compound & symmetry & system & functional & V/N [A^3/atom] & experimental value \\
\hline
Fe$_2$OCl$_4$ & P2$_1$/m, No. 11 & - & r2SCAN & 22.3 & - \\
CsK$_4$CuO$_3$ & P4/mmm, No. 123 & - & PBE & 23.6 & - \\
NaMnF$_4$ & P2/c, No. 13 & - & r2SCAN & 12.7 & NaMnF4 (P21/c): volume 12.78 Å³/atom (diffraction) \\
RbLaHf$_2$O$_6$ & R3, No. 146 & NM calculation & r2SCAN+rVV10 & 13.9 & - \\
LiTbMgCd$_4$ & I$\bar{4}$m2, No. 119 & - & r2SCAN & 21.4 & - \\
PbSO$_4$ & P$\bar{3}$m1, No. 164 & - & PBE & 16.4 & - \\
CaSb2O4 & C2/m & - & r2SCAN+rVV10 & 16.4 & - \\
RbCoO$_2$ & Pna2$_1$, No. 33 & - & r2SCAN+U & 16.5 & - \\
La$_2$AuZn$_2$Si & P$\bar{6}$m2, No. 187 & - & r2SCAN & 23.5 & - \\
KNaO & Fddd & - & PBE & 18.8 & - \\
CsWBr$_6$ & R$\bar{3}$, No. 148 & - & r2SCAN+rVV10 & 32.0 & - \\
La$_2$Ag$_2$O$_2$Br$_5$ & C2/m, No. 12 & - & r2SCAN & 24.6 & - \\